r2SCAN gives orthorhombic Ti2Cu3 (Cmcm, orthorhombic) an E_f of -0.11 eV/atom. Experimentally, Ti2Cu3 (P4/nmm) has a formation enthalpy of -0.09701 eV/atom (calorimetry).

r2SCAN predicts that orthorhombic Sr8Pd3In4N5 (Immm, orthorhombic) has a volume per atom of 23.4 A^3/atom.